DFT results

Within GW (G0W0 from PBEsol), indium monoiodide (Cmcm) (at p = 4 GPa) is found to have a calculated E$_{gap}$ of 0.77 eV. rock-salt barium monosulfide (under biaxial strain of +2.4% in the (001) plane) was studied in HSE06 hybrid DFT, where its calculated E$_{gap}$ equals 3.13 eV. In experiments on unstrained BaS (Fm-3m), the band gap is 3.88 eV. Within GGA-PBEsol, Ca$_3$NSb (Pm$\bar{3}$m) (under biaxial strain of -1% in the (111) plane) is found to have a calculated E$_{gap}$ of 0.27 eV. D022 titanium trialuminide was studied in GGA-PBE, where its calculated E$_{gap}$ equals 0.00 eV. Measurements on TiAl3 (phase not stated) find a band gap of 0 eV (metallic, no gap). TaW$_2$CN$_2$ (P$\bar{6}$m2) (same cell size and shape as TaNb$_2$CN$_2$) was studied in DFT-LDA, where its calculated E$_{gap}$ equals 0.00 eV. Within GGA-PBE, RuS2 (P42/mnm) is found to have a calculated E$_{gap}$ of 0.00 eV. As measured, RuS2 (Pa-3) has a band gap of 1.38 eV. rock-salt strontium monotelluride (Fm$\bar{3}$m) was studied in LDA (VWN), where its calculated E$_{gap}$ equals 1.55 eV. In the lab, SrTe (Fm-3m) shows a smallest direct gap of 3.6 eV (optical spectroscopy). Within PBEsol0, ordered In$_{0.5}$Ga$_{0.5}$P$_{0.5}$As$_{0.5}$ (R3m) is found to have a calculated E$_{gap}$ of 1.72 eV. Within GGA-PBE, magnesite (magnesium carbonate) (R$\bar{3}$c) is found to have a calculated E$_{gap}$ of 5.02 eV. cubic zinc monosulfide (under biaxial strain of -1% in the (001) plane) was studied in AM05, where its calculated E$_{gap}$ equals 2.21 eV. As measured, unstrained ZnS (sphalerite, F-43m) has a band gap of 3.7 eV (0 K). hawleyite (cadmium monosulfide) (under uniaxial strain of +3.6% in the [111] direction, other dimensions fixed) was studied in PBE+D4, where its calculated E$_{gap}$ equals 0.96 eV. In experiments on unstrained CdS (sphalerite, F-43m), the band gap is 2.42 eV (298 K). sodium antimony hexafluoride (Fm$\bar{3}$m) (uniaxially strained by -1.5% along [111]) was studied in HSE06@PBE, where its calculated E$_{gap}$ equals 7.71 eV. Within PW91, rock-salt scandium monoarsenide (Fm$\bar{3}$m) (under biaxial strain of -1% in the (001) plane) is found to have a calculated E$_{gap}$ of 0.00 eV. In the lab, unstrained ScAs (Fm-3m) shows a band gap of 0 eV (metallic, no gap). Within GGA-PBE, alpha-germanium(II) telluride (R3m) (+2% equibiaxial strain in (0001), other strain components zero) is found to have a calculated E$_{gap}$ of 0.68 eV. Experimentally, unstrained GeTe (distorted rock salt, R3m) has a band gap of 0.6 eV. Within GGA-PBEsol, Ti$_3$VCN$_3$ (P4mm) is found to have a calculated E$_{gap}$ of 0.00 eV. Within GW (G0W0 from LDA), KMgAs (P4/nmm) is found to have a calculated E$_{gap}$ of 1.57 eV. gallium mononitride (at p = 12 GPa) was studied in GGA-PBEsol, where its calculated E$_{gap}$ equals 2.27 eV. Measurements on GaN (P63mc) at ambient pressure find a band gap of 3.4 eV (bulk). luzonite-type In$_{0.25}$Ga$_{0.75}$P (P$\bar{4}$3m) was studied in DFT-LDA, where its calculated E$_{gap}$ equals 1.03 eV. MoGe (P$\bar{6}$m2) was studied in GGA-PBE, where its calculated E$_{gap}$ equals 0.00 eV. ordered Hg$_{0.5}$Zn$_{0.5}$S$_{0.5}$Se$_{0.5}$ (R3m) was studied in HSE06 hybrid DFT, where its calculated E$_{gap}$ equals 0.81 eV. Within GGA-PBE, TaRuGe (P4/nmm) is found to have a calculated E$_{gap}$ of 0.00 eV. Within GGA-PBEsol, Sc$_3$Rh$_2$Au (P$\bar{3}$m1) is found to have a calculated E$_{gap}$ of 0.00 eV. Within DFT-LDA, antifluorite dirubidium sulfide (Fm$\bar{3}$m) is found to have a calculated E$_{gap}$ of 1.79 eV. B1 scandium(III) nitride was studied in r2SCAN meta-GGA, where its calculated E$_{gap}$ equals 0.33 eV. As measured, it has a band gap of 1.2 eV (rock salt, ARPES). TiMoSiC (P6$_3$mc) was studied in GGA-PBE, where its calculated E$_{gap}$ equals 0.00 eV. half-Heusler ScNiSb (F-43m) (at 5 GPa) was studied in HSE06 hybrid DFT, where its calculated E$_{gap}$ equals 0.43 eV. As measured, ScNiSb (F-43m) at ambient pressure has a band gap of 0.38 eV (Arrhenius fit of resistivity). zinc-blende ZnSe (F-43m) (+2% uniaxial strain along [001]) was studied in HSE06@PBE, where its calculated E$_{gap}$ equals 2.31 eV. As measured, unstrained ZnSe (F-43m) has a band gap of 2.69 eV. cubic boron monophosphide (at p = 4 GPa) was studied in GW (G0W0 from PBE), where its calculated E$_{gap}$ equals 1.93 eV. In experiments on BP (zinc blende, F-43m) at ambient pressure, the band gap is 2.02 eV (single crystal, 298 K, indirect, photo-emf at Au contact). chalcopyrite silver gallium disulfide (I$\bar{4}$2d) was studied in HSE06@PBE, where its calculated E$_{gap}$ equals 2.17 eV. Measurements on AgGaS2 (I-42d) find a band gap of 2.7 eV (77 K, photoluminescence excitation). Within GGA-PBE, galena (lead monosulfide) (under biaxial strain of +1.2% in the (001) plane) is found to have a calculated E$_{gap}$ of 0.55 eV. In the lab, unstrained PbS (Fm-3m) shows a band gap of 0.41 eV (bulk). FeAs2 (Pnnm) (at 10 GPa) was studied in LAK, where its calculated E$_{gap}$ equals 0.76 eV. As measured, FeAs2 (Pnnm) at ambient pressure has a band gap of 0.22 eV (298 K). Within GW (G0W0 from PBE), B1 potassium iodide is found to have a calculated E$_{gap}$ of 6.22 eV. In the lab, it shows a band gap of 6.2 eV (B1 (NaCl-type)).